Computed values

[r²SCAN] Pt3NiGe2Si2 (#6): electronic density of states near the Fermi level (within about 0.2 eV) = 0.288 states/eV per atom
[HSE06@PBE] SrSn3O4 (#8): calculated direct band gap = 1.468 eV
[PBE] TiCuSb (#194): atomic volume = 17.0 Å³/atom
[PBE] CaGa4O7 (#15), biaxial ε_∥ = +1%, (001) plane: average electron effective mass = 0.36 m_e
[PBE+U] VAl2O4F (#145): magnetic moment per atom = 0.25 μ_B/atom
[PET-OMat-S (machine-learned potential)] Cu2CoSnSe4 (I-42m), +2.4% biaxial strain in the (110) plane, other dimensions held: ΔE vs. the undeformed cell = 11.69 meV/atom, avg. in-plane stress (+ = tension) = 3.185 GPa
[revPBE+D3(BJ)] Ag3Cu3Sn2 (#25): electronic density of states near the Fermi level (within about 0.2 eV) = 0.263 states/eV per atom
[PBE] AgScSe2 (#123): heat of formation = -0.94 eV atom⁻¹
[PBEsol] HfGeSiO6 (P2): calculated band gap = 4.52 eV
[rev-vdW-DF2] hexagonal boron nitride, biaxial ε_∥ = +0.5%, (0001) plane: calculated direct band gap = 3.489 eV [lab value: BN (hexagonal (layered), P63/mmc): smallest direct gap = 6.42 eV (film, 300 K, photocurrent excitation spectroscopy)]
[PBE] Ag2LiCl2Br (#156), biaxial ε_∥ = -1.5%, (0001) plane: direction-averaged hole mass m_h (harmonic mean) = 0.848 m_e, ΔE vs. the undeformed cell = 1.088 meV/atom, avg. in-plane stress (+ = tension) = -0.546 GPa
[PBE] FeRh6B3 (#8): max. atomic spin moment m_s = 2.730 Bohr magnetons
[PBEsol] Al4PAs3 (#38): heat of formation = -0.47 eV atom⁻¹
[r²SCAN] C15 HfZn2 (#227): compression modulus = 123 GPa
[rev-vdW-DF2] Mo3SSe5 (P3m1): atomic volume = 19.7 Å³/atom
[r²SCAN] dilithium carbonate (#12) (remark: doubtful: it includes the strain energy of another functional's geometry): heat of formation = -1.96 eV atom⁻¹ [lab value: Li2CO3 (C2/c): formation enthalpy = -1200 kJ/mol (thermochemical compilation)]
[PBE] HfTa2C2Si (#156), +4.5% [0001]/[1-100] shear strain: calculated band gap = 0.00 eV
[PBEsol] PbFe2SnO6 (#146), ε = -2.4% along [0001], all other strain components zero: average nearest-neighbor distance = 1.999 Å, shortest Pb nearest-neighbour distance = 2.401 Å, longest center-to-vertex distance in the Pb coordination polyhedron = 2.575 Å
[PBEsol] MgCu4Sn (F-43m): atomic volume = 14.1 Å³/atom
[LDA] PbTi2SnS6 (#123): electronic density of states near the Fermi level (within about 0.2 eV) = 0.321 states/eV per atom
[r²SCAN] Cs3Mn2VO8 (#164): calculated lowest unoccupied minus highest occupied band energy on the Brillouin-zone sampling grid (can exceed the band gap, 0 if smaller than 0.1 eV) = 0.23 eV
[LDA] Al5P2As2Sb (#160): heat of formation = -0.41 eV atom⁻¹
[PBEsol] lithium indium ditelluride (#156): a = 4.507 Å, unit-cell parameter c = 7.276 Å, crystallographic density D_x = 4.889 g/cm^3, average nearest-neighbor distance = 2.711 Å [lab value: LiInTe2 (tetragonal, I-42d): density = 4.87 g/cm³]
[rSCAN] anatase iridium dioxide (#141) (remark: doubtful: it includes the strain energy of another functional's geometry): E − E(Pa-3) = 235.0 meV/atom
[r²SCAN] TaZr3C2Ge2 (Cmm2): heat of formation = -0.18 eV atom⁻¹
[r²SCAN] BiAlPAs (R3m), on the lattice of InAlPAs: average nearest-neighbor distance = 2.462 Å, average of the 4 shortest interatomic distances from the Bi site = 2.694 Å
[PBEsol] yttrium(III) oxide (#12), lattice fixed to that of La2O3: average nearest-neighbor distance = 2.395 Å, average of the 7 shortest interatomic distances from the Y site = 2.506 Å
[PBE] Pb2GaVO6 (#123) (remark: doubtful: the k-mesh, or the interpolation on it, may be too coarse): electronic density of states near the Fermi level (within about 0.2 eV) = 0.042 states/eV per atom
[PET-OMat-S (machine-learned potential)] AgAlTe2 (Pm), -1.5% uniaxial strain along [100]: atomic volume = 28.4 Å³/atom [lab value: unstrained AgAlTe2 (I-42d): volume = 29.31 Å³/atom (diffraction)]
[PBEsol] Pb2BiTaO6 (#123): crystallographic density D_x = 9.969 g/cm^3, average nearest-neighbor distance = 2.222 Å, a = 4.210 Å, unit-cell parameter c = 8.461 Å, average of the 2 shortest interatomic distances from the Ta site = 1.925 Å
[PBEsol] W2MoCrC4 (#25): electronic density of states near the Fermi level (within about 0.2 eV) = 0.219 states/eV per atom
[PBEsol] GeSi5N8 (#82): calculated band gap = 3.56 eV